Calculated properties

With GGA-PBEsol, we obtain for a 2D sheet of ordered PtSe0.25S1.75 (remark: doubtful) an ionization energy of 6.32 eV.
Calculations on ordered Sn0.2Ge0.8Se in Cm, No. 8 with LDA yield a volume of 22.5 A^3/atom.
Calculations on RbMgF3 in Pm-3m, No. 221 (cell parameters taken from KMgF3) with GGA-PBEsol yield an isotropic shear modulus μ (Hill approximation) of 54.21 GPa, a Young's modulus E in the Hill approximation of 136.0 GPa, an elastic stiffness c11 of 163.6 GPa, an elastic stiffness c12 of 56.63 GPa and an elastic stiffness c44 of 54.70 GPa.
With revPBE, we obtain for trigonal Te (-1.6% [1-100] uniaxial strain) an energy difference ΔE with respect to the unstrained lattice of 0.616 meV atom⁻¹ and an applied uniaxial stress (σ > 0 for tension) of -0.273 GPa.
Calculations on TaCo6Ge6 in P6/mmm with GGA-PBE yield a density of electronic states g(E) within roughly 0.4 eV on either side of the Fermi level of 0.768 states/eV per atom.
Calculations on Ga3As2Sb in F222, No. 22 (chemically ordered, Imm2) with PET-OMat-S (machine-learned potential) yield a relative energy E_rel (reference: I-4m2 ordering) of 0.000 meV atom⁻¹.
With MACE-MPA-0 (machine-learned potential), we obtain for GeSi3C in R3m (+2.4% biaxial strain in the (0001) plane) an energy difference ΔE with respect to the unstrained lattice of 9.159 meV atom⁻¹ and an average of the two in-plane principal stresses (tension taken as positive) of 3.583 GPa.
Calculations on YAlO3 in R32 (-3% uniaxial strain along [0001], other dimensions held) with SCAN yield an energy difference ΔE with respect to the unstrained lattice of 7.940 meV atom⁻¹ and an applied uniaxial stress (σ > 0 for tension) of -7.527 GPa.
Calculations on MgZn2O3 in Cm, No. 8 ((001) biaxial strain, ε = -0.8%) with LDA yield a lattice parameter a of 16.55 Å, a cell parameter along the b axis of 3.196 Å, a unit cell dimension c of 5.160 Å, a D_calc of 4.942 g/cc, a ⟨dNN⟩ of 1.943 Å and a shortest O nearest-neighbour distance of 1.932 Å.
Calculations on TaW3GeSi7 in Cm, No. 8 (+1.5% [010] uniaxial strain) with r²SCAN yield an energy difference ΔE with respect to the unstrained lattice of 2.594 meV atom⁻¹ and an applied uniaxial stress (σ > 0 for tension) of 4.112 GPa.
Calculations on cubic SrMoO3 in Pm-3m (at 2 GPa) with GGA-PBEsol yield a density of electronic states g(E) within roughly 0.2 eV on either side of the Fermi level of 0.344 states/eV per atom.
Calculations on ordered LaCl1.5I1.5 in Amm2, No. 38 (-1.5% [100] uniaxial strain) with PBE+D3(BJ) yield a longest I–X distance (X = first-shell neighbor) of 3.891 Å and an average lateral strain of 0.342 %.
With PW91, we obtain for m-ZrO2 (remark: doubtful: it includes the strain energy of another functional's geometry) a formation energy from the elements of -3.55 eV atom⁻¹. Experiment gives it a formation enthalpy of -263.1 kcal/mol (monoclinic, 298 K).
Calculations on Ta2O5 in Pmm2, No. 25 (-1.2% [010] uniaxial strain) with HSEsol yield a calculated direct band gap of 4.061 eV. Experimentally, unstrained Ta2O5 (Amm2) has a band gap of 4.0 eV (powder, diffuse reflectance).
Calculations on CaF2-type NiSi2 ((001)-plane biaxial strain: +2.4%, cell clamped out of plane) with MACE-MPA-0 (machine-learned potential) yield a softest optical mode frequency at q = 0 (negative if unstable) of 235.0 cm⁻¹.
With GGA-PBEsol, we obtain for AlIn2Ga3As6 in P31m, No. 157 a volume of 24.5 A^3/atom.
Calculations on SrCaHfTaO6 in I-4, No. 82 with MACE-MPA-0 (machine-learned potential) yield a volume of 13.3 A^3/atom.
Calculations on HfSnS3Se in P3m1, No. 156 (-1.2% [1-100] uniaxial strain) with GGA-PBE yield a harmonic average of the effective mass of holes over crystal directions of 0.322 m0.
Calculations on BiAuNiSn in P3m1 with r²SCAN yield a density of electronic states g(E) within roughly 0.2 eV on either side of the Fermi level of 0.452 states/eV per atom and a mean carrier speed at the Fermi energy of 7.642 10⁵ m/s.
Calculations on beta-quartz GeO2 in P6222 with r²SCAN (remark: doubtful: it includes the strain energy of another functional's geometry) yield a formation energy from the elements of -1.66 eV atom⁻¹. As measured, GeO2 (phase not stated) has a formation enthalpy of -138.7 kcal/mol (crystalline).
Calculations on WCrO6 in P4/mmm, No. 123 (at 3 gigapascals) with GGA-PBEsol yield a lattice parameter a of 3.710 Å, a unit cell dimension c of 7.339 Å, a D_calc of 5.454 g/cc, a ⟨dNN⟩ of 1.826 Å, a shortest W nearest-neighbour distance of 1.855 Å and a longest W–X distance (X = first-shell neighbor) of 1.893 Å.
With GGA-PBE, we obtain for TiGeO4 in Cmmm, No. 65 ((100) biaxial strain, ε = +2%) (remark: without LO-TO splitting) a highest phonon wavenumber at q = 0 (without LO–TO splitting) of 737 cm⁻¹.
Calculations on TaV2MoSe6 in R3, No. 146 ((0001)-plane biaxial strain: +2.25%, cell clamped out of plane) with GGA-PBE (remark: doubtful) yield a ⟨dNN⟩ of 2.572 Å, a shortest V nearest-neighbour distance of 2.576 Å and a longest V–X distance (X = first-shell neighbor) of 2.911 Å.
With LDA, we obtain for KLaO2 in R-3m, No. 166 a softest optical mode frequency at q = 0 (negative if unstable) of 95.10 cm⁻¹, a mean high-frequency relative permittivity of 3.784, a directionally averaged long-wavelength refractive index of 1.945 and a linear birefringence (e-ray index minus o-ray index) of -0.210.